DFT results

formula  space group  lab value  theory  compression modulus [GPa]
Cu2InBTe2Se2  P1  -  PBEsol  69
delafossite CuAlO2  R-3m  bulk modulus 200 GPa (high-pressure X-ray diffraction)  r2SCAN  189